Computed values

Ga2AlN3 (space group Imm2, no. 44) (biaxially strained by +2% in the (001) plane, cell otherwise fixed) was studied in M06, where its theoretical band gap equals 4.11 eV. In the lab, Ga2AlN3 (alloy, P63mc) shows a band gap of 4.09 eV (film, photoluminescence peak).
Mg3RuNi2In3 (space group P-62m, no. 189) was studied in GGA-PBEsol, where its theoretical band gap equals 0.00 eV.
Within DD-r²SCANH, ScPbO2Cl (space group I4mm, no. 107) is found to have a theoretical band gap of 5.04 eV.
Within HSE06 hybrid DFT, SnCd3STe3 (space group Pm, no. 6) is found to have a theoretical band gap of 0.00 eV.
ScPt2Ag (space group P4/mmm, no. 123) (fixed ScPt2Zn cell) was studied in MS-PBEl, where its theoretical band gap equals 0.00 eV.
Ga (space group R-3m, no. 166) (external pressure of 3 GPa) was studied in HSE06 hybrid DFT, where its theoretical band gap equals 0.00 eV. Measurements on Ga (Cmce) at ambient pressure find a band gap of 0 eV (a metal, no gap).
MgPt2Ni (space group C2/m) was studied in HSE06 hybrid DFT, where its theoretical band gap equals 0.00 eV.
ScIrSi (space group P-62m, no. 189) was studied in HSEsol, where its theoretical band gap equals 0.00 eV.